Simulation summary

- Rb4IrO4 (space group I4/m, #87), neutral oxygen vacancy (VO), 36-atom cell: HSEsol (remark: not the ground state; doubtful) theoretical largest Eg near the Fermi energy 0.547 eV
- copper(I) tetracyanoborate (space group P-43m, #215), gallium atom occupying a carbon lattice site (GaC), 1 in 16: HSE06 (remark: doubtful) theoretical largest Eg near the Fermi energy 2.381 eV
- cubic indium(III) oxide, rhenium atom occupying an indium lattice site (ReIn) (site 1 of 2), 1 in 16: BEEF-vdW (remark: doubtful: the moment doesn't fit the electron count, so bands are partly filled on this k-mesh) theoretical largest Eg near the Fermi energy 1.218 eV, theoretical energy of the lowest unoccupied state relative to the highest occupied state 0.000 eV [lab value: undoped In2O3 (Ia-3): band gap 2.6 eV (298 K, indirect)]
- SrBiFeTiO6 (space group R3, #146), nitrogen atom occupying an oxygen lattice site (NO) (next to 1 Fe and 1 Ti), 1 in 24: DD-r2SCANH (remark: not the ground state) theoretical largest Eg near the Fermi energy 1.586 eV, theoretical energy of the lowest unoccupied state relative to the highest occupied state 1.586 eV, net μ_spin per cell 19 μB, largest local spin magnetic moment μ_spin 4.128 μB
- InNbO4 (space group P2/c): SCAN+rVV10 theoretical largest Eg near the Fermi energy 3.773 eV, theoretical energy of the lowest unoccupied state relative to the highest occupied state 3.773 eV
- Cd6Se5Te (space group Pmm2, #25), neutral tellurium self-interstitial (Te_{i}), 24-atom cell: HSE06 theoretical largest Eg near the Fermi energy 0.975 eV, theoretical energy of the lowest unoccupied state relative to the highest occupied state 0.975 eV
- zinc aluminum telluride (space group P-42m, #111): PBEsol theoretical largest Eg near the Fermi energy 1.462 eV, theoretical energy of the lowest unoccupied state relative to the highest occupied state 1.462 eV
- LaScGe2O7 (space group C2, #5), neutral oxygen self-interstitial (O_{i}), 33-atom cell: HSE06 theoretical largest Eg near the Fermi energy 5.221 eV, theoretical energy of the lowest unoccupied state relative to the highest occupied state 5.221 eV
- Cd3Tl2Sb3 (space group P-1, #2), lead atom occupying an antimony lattice site (PbSb) (next to 3 Cd and 1 Sb), 1 in 12: HSE06 theoretical largest Eg near the Fermi energy 0.259 eV, theoretical energy of the lowest unoccupied state relative to the highest occupied state 0.000 eV
- Rb3BiF6 (space group R3, #146): DSH theoretical largest Eg near the Fermi energy 9.195 eV, theoretical energy of the lowest unoccupied state relative to the highest occupied state 9.195 eV
- RbSnCl2I (space group P-1), neutral He interstitial, 30-atom cell: sX-LDA theoretical largest Eg near the Fermi energy 2.379 eV, theoretical energy of the lowest unoccupied state relative to the highest occupied state 2.379 eV
- MgNbOsGa (space group F-43m), neutral Os vacancy, 32-atom cell: PBEsol theoretical largest Eg near the Fermi energy 0.205 eV, theoretical energy of the lowest unoccupied state relative to the highest occupied state 0.000 eV
- NbVI6 (space group P-31m, #162), neutral niobium-on-iodine antisite defect (Nb_{I}), 24-atom cell: r2SCAN+D3(BJ) theoretical largest Eg near the Fermi energy 0.326 eV, theoretical energy of the lowest unoccupied state relative to the highest occupied state 0.326 eV
- AgInPtO4 (space group Imma, #74): r2SCAN-L theoretical largest Eg near the Fermi energy 0.687 eV, theoretical energy of the lowest unoccupied state relative to the highest occupied state 0.687 eV
- InGa6Sb7 (space group Cm, #8), neutral indium-on-gallium antisite defect (InGa) (site 5 of 6), 42-atom cell: HSE06 theoretical largest Eg near the Fermi energy 0.483 eV, theoretical energy of the lowest unoccupied state relative to the highest occupied state 0.483 eV
- Pb3SeTe2 (space group P-1), neutral Te interstitial, 24-atom cell: HSE06 theoretical largest Eg near the Fermi energy 0.568 eV, theoretical energy of the lowest unoccupied state relative to the highest occupied state 0.568 eV
- Cs2SrMgBi2 (space group P-4m2, #115): DD-r2SCANH theoretical largest Eg near the Fermi energy 1.462 eV, theoretical energy of the lowest unoccupied state relative to the highest occupied state 1.462 eV
- BaHgSe2 (space group Pmc2_1, #26), cadmium atom occupying a mercury lattice site (CdHg) (3-fold site), 6.25% Cd: DD-PBE0 theoretical largest Eg near the Fermi energy 1.732 eV, theoretical energy of the lowest unoccupied state relative to the highest occupied state 1.732 eV [lab value: undoped BaHgSe2 (Pmc21): band gap 1.56 eV (optical diffuse reflectance spectroscopy)]
- GdTlSe2 (space group R-3m): PBEsol theoretical largest Eg near the Fermi energy 0.307 eV, theoretical energy of the lowest unoccupied state relative to the highest occupied state 0.307 eV
- MgGaAlO4 (space group C2/m, #12), tin atom occupying a gallium lattice site (SnGa), 1 in 6: EV93 (remark: doubtful: the moment doesn't fit the electron count, so bands are partly filled on this k-mesh) theoretical largest Eg near the Fermi energy 3.075 eV, theoretical energy of the lowest unoccupied state relative to the highest occupied state 0.000 eV
- Cs2K2ZnSb2 (space group R-3m, #166): SG4 theoretical largest Eg near the Fermi energy 1.026 eV, theoretical energy of the lowest unoccupied state relative to the highest occupied state 1.026 eV
- H4NI (space group P4/nmm, #129), neutral iodine vacancy (VI), 48-atom cell: r2SCAN+D3(BJ) theoretical largest Eg near the Fermi energy 2.846 eV, theoretical energy of the lowest unoccupied state relative to the highest occupied state 0.347 eV
- wolframite-type GaTaO4 (space group P2/c), Bi substituting for Ta, 1 in 8: HISS theoretical largest Eg near the Fermi energy 4.543 eV, theoretical energy of the lowest unoccupied state relative to the highest occupied state 4.543 eV [lab value: undoped GaTaO4 (P2/c): band gap 4.61 eV (powder, diffuse reflectance)]
- InAlN2 (space group R3m), neutral In-on-Al antisite (site 1 of 2), 32-atom cell: GW (G0W0@r2SCAN) theoretical largest Eg near the Fermi energy 1.350 eV, theoretical energy of the lowest unoccupied state relative to the highest occupied state 1.350 eV [lab value: Al0.5In0.5N (alloy, wurtzite, P63mc): optical gap 2.56 eV (film, sputtered on sapphire, degenerate n-type 10^20-10^21 cm-3, Burstein-Moss shifted)]
- Ag2HPO4 (space group P3112): WC theoretical largest Eg near the Fermi energy 1.266 eV, theoretical energy of the lowest unoccupied state relative to the highest occupied state 1.266 eV
- ordered Ga0.5Al0.5As (space group Pm, #6), neutral gallium vacancy (VGa) (site 1 of 3), 48-atom cell: HSE06 theoretical largest Eg near the Fermi energy 1.649 eV, theoretical energy of the lowest unoccupied state relative to the highest occupied state 0.000 eV
- Zn2TiO4 (space group P4322), Cd substituting for Zn (4-fold site), 1 in 8: HSE06 theoretical largest Eg near the Fermi energy 4.165 eV, theoretical energy of the lowest unoccupied state relative to the highest occupied state 4.165 eV [lab value: undoped Zn2TiO4 (cubic inverse spinel, Fd-3m): optical gap 3.44 eV (direct Tauc plot, phase assigned within multiphase powder, diffuse reflectance Tauc plot)]
- wurtzite magnesium selenide, zirconium atom occupying a magnesium lattice site (ZrMg), 1 in 36: r2SCAN0 theoretical largest Eg near the Fermi energy 2.790 eV, theoretical energy of the lowest unoccupied state relative to the highest occupied state 1.922 eV, net μ_spin per cell 2 μB, largest local spin magnetic moment μ_spin 1.281 μB [lab value: undoped MgSe (zincblende, F-43m): band gap 4.0 eV]
- MgCoCrS4 (space group Imma, #74), neutral chromium-on-cobalt antisite defect (CrCo), 28-atom cell: PBEsol theoretical largest Eg near the Fermi energy 0.228 eV, theoretical energy of the lowest unoccupied state relative to the highest occupied state 0.228 eV
- lead(II,IV) oxide (space group Pbam, #55), germanium atom occupying a lead lattice site (GePb) (site 2 of 2), 1 in 12: ωB97X theoretical largest Eg near the Fermi energy 6.448 eV, theoretical energy of the lowest unoccupied state relative to the highest occupied state 6.448 eV [lab value: undoped Pb3O4 (red lead, P42/mbc): band gap 2.25 eV]
- ordered Mg0.375Cd0.25Zn0.375S (space group Pm, #6), phosphorus atom occupying a sulfur lattice site (PS) (site 6 of 8), 1 in 16: PBEsol (remark: doubtful: the cell isn't fully relaxed) theoretical largest Eg near the Fermi energy 1.589 eV, theoretical energy of the lowest unoccupied state relative to the highest occupied state 0.000 eV
- Ge5Si7 (space group Pmm2, #25), boron atom occupying a silicon lattice site (BSi) (site 3 of 7), 1 in 28: HSE06 (remark: doubtful: the cell isn't fully relaxed) theoretical largest Eg near the Fermi energy 0.809 eV, theoretical energy of the lowest unoccupied state relative to the highest occupied state 0.000 eV